Simulation summary

PET-OMat-S (machine-learned potential) run on FeCo2Pd2 intermetallic (C2/m, #12) (remark: without LO-TO splitting) finished: highest phonon wavenumber at q = 0 (without LO–TO splitting) = 254 1/cm
LDA run on WS2 (tungsten sulfide) (P63/mmc, #194), two-dimensional (2D) nanosheet, 1 layer finished: electron affinity = 3.66 eV [lab value: WS2 (R3m): electron affinity = 3.62 eV (film, 1 layer, inverse photoemission with UPS)]
MEAM (force field) run on CoCu (R-3m), (11-20) surface, 7.4 Å film finished: surface energy γ = 1.69 J m⁻²
GGA-PBE run on C3GePb4 (P-4m2, #115), neutral Pb vacancy defect (Vac_Pb) (next to 4 C), 32-atom cell (remark: doubtful) finished: density of states within about 0.4 eV of the Fermi energy = 0.238 states/eV per atom